Computed values

Formula  Symmetry  Case  measured  Method  Remark  Maximum zone-center phonon frequency (no LO-TO splitting) [cm-1]
ordered Ga0.5Al0.5P  R3m  in the GaAlAs2 lattice  -  PBE+D3(BJ)  without LO-TO splitting  380
In3Tl2AlSb6  C222  -  -  SevenNet-0 (machine-learned potential)  without LO-TO splitting  255
ordered Ge0.25Si0.75  P3m1  -  Ge0.25Si0.75 (diamond-type random alloy, Fd-3m): highest zone-centre phonon 502 cm⁻¹ (film, 300 K, Raman scattering)  PET-MAD-S 1.6 (machine-learned potential)  without LO-TO splitting  491
ScYAl2N4  P4/mmm  -  -  r2SCAN  without LO-TO splitting  781
InSc2BN4  P3m1  -  -  PET-OMat-S (machine-learned potential)  without LO-TO splitting  1196
CuIn4  I4/mmm  -  -  PET-OMAD-S (machine-learned potential)  without LO-TO splitting  126
GaBNP  P-6m2  -  -  PET-OMat-S+D3(BJ) (machine-learned potential)  without LO-TO splitting  972
half-Heusler LuAuSn  -  under an applied pressure of 2 GPa  -  PBE  without LO-TO splitting  141
NbZr2O6  P-3m1  -  -  PBEsol  without LO-TO splitting  566
Fe3SO6  R3  -  -  SevenNet-0 (machine-learned potential)  without LO-TO splitting  793
CuS  P42/mmc  under an applied pressure of 10 GPa  CuS (hexagonal, P63/mmc): highest zone-centre phonon 474 cm⁻¹ (film, Raman spectroscopy)  PBE  without LO-TO splitting  374
Sn5Bi3  R3m  -  -  PET-OMAD-S (machine-learned potential)  without LO-TO splitting  111
IrNiCu  Fmm2  -  -  PET-OMat-S (machine-learned potential)  without LO-TO splitting  250
MoSTe  R3m  +3.6% biaxial strain in the (0001) plane  -  PET-OMat-S+D3(BJ) (machine-learned potential)  without LO-TO splitting  399
geversite (PtSb2)  -  -  highest zone-centre phonon 202 cm⁻¹ (single crystal, 295 K, far-infrared reflectivity)  PET-MAD-S 1.6 (machine-learned potential)  without LO-TO splitting  197
TaCdSe2  P-6m2  -  -  SevenNet-0 (machine-learned potential)  without LO-TO splitting  258
SrHfSb2Te2  P4mm  -0.75% (100) biaxial strain  -  PET-OMAD-S+D3(BJ) (machine-learned potential)  without LO-TO splitting  168
CuPt-ordered GaP0.5As0.5  -  -  -  SevenNet-l3i5 (machine-learned potential)  without LO-TO splitting  326
SnSi5C6  P3m1  -  -  MACE-MPA-0 (machine-learned potential)  without LO-TO splitting  842
SrFe2PbO6  P4/mmm  -  -  PET-OMat-S (machine-learned potential)  without LO-TO splitting  506
HgPbTe2  P-4m2  -  -  PET-OMat-S+D3(BJ) (machine-learned potential)  without LO-TO splitting  121
Pd2Co3Si10  R-3m  -  -  PET-OMat-S (machine-learned potential)  without LO-TO splitting  376
CdHgZn2S4  P3m1  -  -  PET-OMAD-S (machine-learned potential)  without LO-TO splitting  334
CaFe2Se4  Fd-3m  -  -  MACE-MPA-0 (machine-learned potential)  not the ground state; without LO-TO splitting  233